1. SnGeO$_{4}$ (No. 65), [001] axis strained uniaxially by +1.5%: DFT (PBEsol) calculated minimum direct energy gap 0.862 eV
2. MnFePt$_{6}$ (No. 225): DFT (PBE) bulk modulus B$_{0}$ 221 GPa
3. PdFeCo (No. 107), with the lattice vectors of MnFeCo: DFT (PBE) mean magnitude of the group velocity on the Fermi surface 3.003 10⁵ m/s, maximum local spin moment 2.399 μB, Drude plasma energy ħω_p averaged over directions 6.349 eV, Drude ħω_p (ab-plane component) 6.698 eV, intraband plasma energy for polarisation parallel to the c axis 5.585 eV, orientationally averaged ρλ figure of merit 6.447 10⁻¹⁶ Ω m²
4. MgZnTe$_{2}$ (No. 156): DFT (PBE) (remark: without LO-TO splitting) highest-frequency Γ mode without LO–TO splitting 251 1/cm
5. Co$_{2}$Pt$_{3}$PdNi$_{2}$ (No. 25), (100) biaxial strain, ε = -2%: DFT (PBE) net magnetic moment μ 0.8 μ_B/atom
6. BC8 Ge, at a pressure of 3 GPa: DFT (PBEsol) frequency of the lowest Γ-point optical mode (negative values denote imaginary frequencies) 67.43 1/cm
7. nantokite (CuCl): MS2 (remark: without LO-TO splitting) highest-frequency Γ mode without LO–TO splitting 154 1/cm; vs measured: highest zone-centre phonon = 173 cm⁻¹ (single crystal, 80 K, Raman)
8. IrAl$_{5}$ (No. 167), (0001) biaxial strain, ε = -1.6%: PET-OMat-S (machine-learned potential) strain energy per atom 4.795 meV/atom, mean in-plane stress σ$_{∥}$ (positive = tensile) -3.180 GPa